Computed values

When Hf4Rh4Hg3 (I4mm) is calculated with r²SCAN+rVV10, the heat of formation is -0.6 eV/atom.

When Pt2CuGa (Fm-3m) is calculated with PBE, the volumetric mass density is 15.12 g/cm^3, the decomposition energy (negative if stable) is 56 meV atom⁻¹, the cohesive energy is 4.72 eV/atom and the total density of states (TDOS) at EF is 0.49 per eV per atom.

We ran r²SCAN+rVV10, averaged at 300 K on CdAs2O6 (P-31m) and found that its average hole effective mass is 1.68 m0.

We ran optB86b-vdW on zirconium monoiodide (R-3m) and found that its heat of formation is -0.6 eV/atom.

In experiments on ThP (Fm-3m), the volume is 24.80 Å³/atom (diffraction). When NaCl-type thorium monophosphide is calculated with r²SCAN+rVV10, the average volume per atom is 25 Å³/atom.

We ran r2SCAN on the (012) surface of WCoP (Pnma) (no spin) and found that its specific surface energy is 2.3 J m-2.

We ran r²SCAN on BP, doped with 10^18.95 cm⁻³ Be, grown at 1100 °C with anion share 0.24 and found that its log₁₀(p/cm⁻³) is 18.77, its acceptor ionization energy EA is 0.0727 eV, its common logarithm of the solubility per cubic centimeter is 19.48 and its supersaturation (μ − μ_sat) is -0.279 eV.

When Sm2Cu3Sn6 (I4mm) is calculated with r2SCAN, the heat of formation is -0.4 eV/atom.

We ran RPBE on Pt(111) at +2% strain, 50 °C, 100 Pa (remark: counted from water less hydrogen) and found that its O adsorbate energy is 1.34 eV.

When a tantalum dioxyfluoride(102) slab (P4/mmm) is calculated with r²SCAN+rVV10, the specific surface energy is 0.8 J m-2.

We ran r2SCAN on PbU2O7 (R-3m) and found that its volumetric mass density is 9.74 g/cm^3, its decomposition energy (negative if stable) is 44 meV atom⁻¹ and its cohesive energy is 6.22 eV/atom.

We ran r2SCAN on Mo5AlSi9H (C2) (treated as non-magnetic) and found that its heat of formation is -0.4 eV/atom.